Calculated properties

## rhombohedral ordered CdSe0.125Te0.875 (R3m)
HSE06 hybrid DFT results
theoretical maximum gap around the Fermi energy: 1.298 eV
theoretical HOMO-LUMO gap: 1.298 eV

## stishovite (SiO2) (P42/mnm)
DD-RSH-CAM results
theoretical maximum gap around the Fermi energy: 9.647 eV
theoretical HOMO-LUMO gap: 9.647 eV
measured: optical gap = 8.75 eV (single crystal, 290 K, optical absorption threshold)

## tetragonal Sr2CuSi2O7 (P-421m), N_O (site 1 of 3), 3.57% N
DFT (PBEsol) results
remark: doubtful
theoretical maximum gap around the Fermi energy: 2.447 eV

## orthorhombic Na3POS3 (Cmc21), O_i×, 32-atom cell
evGW@r²SCAN results
theoretical maximum gap around the Fermi energy: 5.789 eV
theoretical HOMO-LUMO gap: 5.789 eV